In the lab, Al2GaN3 (alloy, P63mc) shows a band gap of 4.87 eV (film, optical transmittance and reflectance). trigonal Al2GaN3 in P31m was studied in mBJ, where its theoretical largest eigenvalue gap in the neighborhood of the Fermi level equals 4.517 eV and its theoretical E_LUMO − E_HOMO equals 4.517 eV.
Within HSEsol, the (110) surface of NiAu4Ag in P4/mmm (8.1 Å film) (remark: doubtful: it includes the strain energy of another functional's geometry) is found to have an E_surf of 1.34 J m⁻².
Within PET-OMat-S (machine-learned potential), orthorhombic Al6CoRuFe4 in Cmmm is found to have a max. Γ phonon freq. (computed cell) of 370.5 cm-1 and a ΔH_mix relative to Fe5CoAl6 (Cmmm) and Ru5CoAl6 (Cmmm) of -5.158 meV per atom.
Within vdW-DF-C09, Mn substituting for Nb (site 2 of 2) in NbSe2 in P63/mmc (1 in 12) is found to have an average DOS within approximately ±0.4 eV of the Fermi level of 0.542 states/eV per atom, a spin polarization ratio near the Fermi energy of -11.09 %, a total spin magnetic moment of the cell of 0.692 μB and a largest local magnetic moment (spin contribution) of 1.366 μB.
Within r²SCAN, a substitutional Sc impurity at the Fe site in cubic perovskite FeSrO3 (site fraction 1/7) is found to have a lattice parameter a of 3.857 Å, an average bond length at the dopant site (6 nearest neighbors) of 2.048 Å and an atomic volume change ΔΩ/Ω_0 of 2.383 %.
Within MACE-MPA-0 (machine-learned potential), a (100) slab of tetragonal Rh2CaGe2 in I4/mmm (film thickness 4.1 Å) is found to have an E_surf of 1.24 J m⁻².
Within GGA-PBEsol, a (001) slab of orthorhombic Cu2BaSe2 (film thickness 5.3 Å) is found to have an E_surf of 0.66 J m⁻².
Within PBEsol+SOC, a (110) slab of tetragonal ULi4O5 in I4/m (film thickness 18.9 Å) is found to have an IP of 5.17 eV.
Within LDA, a substitutional Hf impurity at the Zr site in tetragonal CoRhZr4 in I422 (site fraction 1/16) is found to have an average DOS within approximately ±0.4 eV of the Fermi level of 1.210 states/eV per atom.
A (110) slab of tetragonal In8Ag in I4/mmm (film thickness 13.9 Å) was studied in HSE, where its electron work function equals 4.11 eV.
Within HSE, trigonal Al3Ga3N4P2 in P3m1 is found to have an average DOS within approximately ±0.4 eV of the Fermi level of 0.027 states/eV per atom.
A (100) slab of tetragonal GaTlSe2 in I4/mcm (film thickness 8.0 Å) was studied in WC, where its E_vac − E_CBM equals 4.87 eV.
A nanosheet of monoclinic ZrSSe in P2/m (4 ML) was studied in vdW-DF3-opt2, where its IP equals 6.04 eV.
Within r²SCAN, orthorhombic GaNi2La2 in Cmmm is found to have an average DOS within approximately ±0.4 eV of the Fermi level of 0.726 states/eV per atom.
A (110) slab of cubic AlFeRuTa in F-43m (film thickness 17.0 Å) was studied in LDA, where its electron work function equals 4.84 eV.
A nanosheet of monoclinic SnGeO3 in P21/c (1 layer thick) was studied in rVV10, where its theoretical bandgap equals 2.33 eV.
A (100) slab of orthorhombic Cd2MgO3 in Cmc21 (film thickness 15.8 Å) was studied in LDA, where its E_vac − E_CBM equals 5.28 eV.
Within PBEsol+DMFT, a (010) slab of monoclinic Fe3Si4 in C2/m (film thickness 3.6 Å) is found to have a maximum PM-phase persistent d-shell moment of 1.708 μB, a max. d-shell μ_inst of 2.244 μB and a m*/m_band of 4.027.
Within HSE, a (110) slab of orthorhombic ZnCu2Au in Pmm2 (film thickness 10.8 Å) (remark: doubtful: it includes the strain energy of another functional's geometry) is found to have an E_surf of 1.02 J m⁻².
A (11-20) slab of hexagonal In3Ag in P-6m2 (film thickness 6.5 Å) was studied in AM05 (remark: doubtful: it includes the strain energy of another functional's geometry), where its E_surf equals 0.50 J m⁻².
The neutral Se vacancy (next to 3 Cr and 1 Zn) in rhombohedral GaCr3Zn2Se8 in R-3m (28 atoms/cell) was studied in PBEsol+DMFT (remark: not the ground state), where its maximum PM-phase persistent d-shell moment equals 3.758 μB and its max. d-shell μ_inst equals 3.901 μB.
Within vdW-DF2, a (001) slab of tetragonal RuTa2 in I4/mmm (film thickness 14.5 Å) (remark: doubtful: it includes the strain energy of another functional's geometry) is found to have an E_surf of 3.03 J m⁻².
Within r2SCAN+rVV10, the (001) surface of LiCrGe2O6 in C2/c (10.2 Å film) is found to have an E_surf of 1.49 J m⁻².
A (100) slab of orthorhombic ZnBaOS in Pca21 (film thickness 12.5 Å) was studied in sX-LDA, where its E_vac − E_CBM equals 2.19 eV.
A neutral As vacancy in BaAs2Te2Se6 in P-1 (33-atom cell, from the pure elements) was studied in r²SCAN (remark: doubtful: it includes the strain energy of another functional's geometry), where its formation enthalpy equals 0.88 eV.
Within HSE12s, orthorhombic Al3CuIn2MgGe2 in Amm2 is found to have a theoretical bandgap of 0.00 eV.
Within HISS+SOC, a (001) slab of monoclinic Sn3AsTe2 in C2/m (film thickness 19.7 Å) (remark: doubtful: it includes the strain energy of another functional's geometry) is found to have an E_surf of 0.19 J m⁻².
Within HSE, tetragonal Co2HfSc in P4/mmm is found to have an average DOS within approximately ±0.2 eV of the Fermi level of 0.309 states/eV per atom, a spin polarization ratio near the Fermi energy of 53.56 % and a largest local magnetic moment (spin contribution) of 1.464 μB.
tetragonal RuFeCr2V12 in I4/mmm was studied in r²SCAN, where its optical reflectivity at a wavelength of 589 nm equals 61.33 %.
A substitutional P impurity at the Se site in monoclinic Cd5Se2Te3 in Cm (site fraction 1/6) was studied in HSE, where its theoretical E_LUMO − E_HOMO equals 0.000 eV.
Within r2SCAN+D4, a neutral interstitial F atom in monoclinic ZnCdMg6O8 in C2/m (32 atoms/cell) is found to have a theoretical largest eigenvalue gap in the neighborhood of the Fermi level of 2.073 eV and a theoretical E_LUMO − E_HOMO of 2.073 eV.
Within HSE, orthorhombic SnAg2SeTe2 in Cmc21 (remark: doubtful) is found to have a direction-averaged hole mass m_h (harmonic mean) of 0.854 m₀.